First-principles data

crystal	space group	system	theory	remark	result	lab value
ordered ZrMo0.5W1.5N3	Cm, no. 8	-	PET-MAD-S 1.6 (machine-learned potential)	-	heat of formation -0.76 eV/atom	-
RhIrO4	Cmmm	neutral Ir vacancy, 24-atom cell, from the pure elements	PBE	doubtful: it includes the strain energy of another functional's geometry	E_form 4.01 eV	-
InCuSSe	P3m1, no. 156	(11-20)-oriented surface, 4.0 Å thick film	PBE	-	ionization potential (IP) 5.05 eV	-
Ag5In3	P-3m1	(11-20) surface, 7.8 Å film	LDA	doubtful: it includes the strain energy of another functional's geometry	surface formation energy 0.88 J/m^2	-
Ca2ZrTiO6	Fm-3m	-	PBEsol	-	max. Γ phonon freq. (computed cell) 886.6 cm^-1	-
α-germanium monosulfide	-	-	rev-vdW-DF2	-	lattice parameter a 10.60 angstrom; b 3.687 angstrom; lattice constant c 4.279 angstrom	a = 10.44, b = 3.65, c = 4.3 Å (diffraction, on the paper's own axes)
Ga2In4TeSe5	-	ultrathin sheet	PBE+D4	-	electron affinity 4.27 eV	-
ordered Sn0.25Ge0.75	P3m1, no. 156	point defect Ga_Ge (site 3 of 9), sublattice concentration 1/27	PBEsol	-	lattice parameter a 4.144 angstrom; lattice constant c 20.68 angstrom; avg. dopant–NN distance (4 neighbors) 2.483 angstrom; per-atom volume change ΔV/V_0 -0.165 %	-
NiAuSn8	C222	(010) surface, 11.6 Å film	PBE	-	work function 4.06 eV	-
TiCrC2	R-3m	(11-20) surface, 4.4 Å film	PBE	doubtful: it includes the strain energy of another functional's geometry	surface formation energy 2.97 J/m^2	-
PtPdRb4C4	C2/m, no. 12	(0 1 0)-oriented surface, 10.7 Å thick film	PET-OMat-S (machine-learned potential)	-	surface formation energy 0.26 J/m^2	-
WTa	Cmme, no. 67	(0 1 0)-oriented surface, 4.6 Å thick film	PBEsol	-	surface formation energy 3.10 J/m^2	-